First-principles data

Task: estimate the r2SCANh result for Tl3MoNF5 [P1, No. 1].
Answer: formation energy per atom -1.91 eV atom⁻¹

When ScS (Fm-3m) is measured, the volume is 17.23 Å³/atom (diffraction).
Q: What does r²SCAN give for scandium monosulfide [P63/mmc, No. 194] (no spin)?
A: The cell volume per atom is 17.8 Å3/atom.